Calculated properties

At the r2SCAN meta-GGA level, rhombohedral BaO₈P₂Zn₂ (R3̄) shows an enthalpy of formation of -2.48 eV per atom.
At the DFT (PBE) level, Be2NiN2 (P-3m1) shows an enthalpy of formation of -0.48 eV per atom.
According to r2SCAN meta-GGA, Li2AgBi (F-43m) has a V/N of 19.6 Å^3/atom. In the lab, it shows a volume of 19.10 Å³/atom (diffraction).
At the r²SCAN+rVV10 level, tetragonal K₂Mn₂OS₂ (I4/mmm) shows a calculated density of 3.26 g/cm³, a ΔE vs. competing phases of 61 meV per atom and an E_coh of 3.99 eV per atom.
According to r²SCAN+rVV10, monoclinic HNaO (P2₁/m) has a magnetic moment per atom of 0.00 μB/atom.
According to r²SCAN+rVV10, tetragonal C₃CsMnN₃ (I4/mmm) has a largest site-resolved magnetic moment of 3.11 μB, a magnetization of 0.00 T and an energy of the lowest non-ferromagnetic order relative to the ferromagnetic state of -36 meV per magnetic atom.
According to r²SCAN+rVV10, SO3 (Cc) has a magnetic moment per atom of 0.00 μB/atom.
According to HSE06 hybrid DFT, hydrophilite (CaCl₂) has a calculated band gap Eg of 7.03 eV. Experimentally, it has a band gap of 10.5 eV (single crystal, XPS and quantum yield).
According to DFT (PBE), tetragonal Hf₃IrPt₂Sn₃ (I4̄m2) has an enthalpy of formation of -0.87 eV per atom.
At the r²SCANh level, monoclinic BaGe₂S₄Se (C2) shows a V/N of 26.2 Å^3/atom.
At the HSE06 hybrid DFT level, orthorhombic Ge₂LiRbS₅ (P222₁) shows a calculated band gap Eg of 3.10 eV.
According to r2SCAN meta-GGA, VTc (Fd-3m) has a largest site-resolved magnetic moment of 0.91 μB, a magnetization of 0.00 T, an absolute value of the spin polarization at EF of 0.0 % and an energy of the lowest non-ferromagnetic order relative to the ferromagnetic state of -16 meV per magnetic atom.
At the r²SCAN+U+rVV10 level, rhombohedral H₃NiO₃ (R3c) shows a calculated density of 3.79 g/cm³, a ΔE vs. competing phases of 45 meV per atom and a Fermi-level density of states of 0.08 per eV per atom.
According to r2SCAN meta-GGA, trigonal H₂Lu₂SeTe (P3m1) has a calculated density of 9.06 g/cm³, a ΔE vs. competing phases of 29 meV per atom and an E_coh of 4.36 eV per atom.
At the r2SCAN meta-GGA level, GdU2O5F (Imm2) shows a magnetic moment per atom of 0.33 μB/atom.
According to r²SCAN+rVV10, tetragonal BaCuSe₄V (I4̄) has a ΔE vs. competing phases of -13 meV per atom.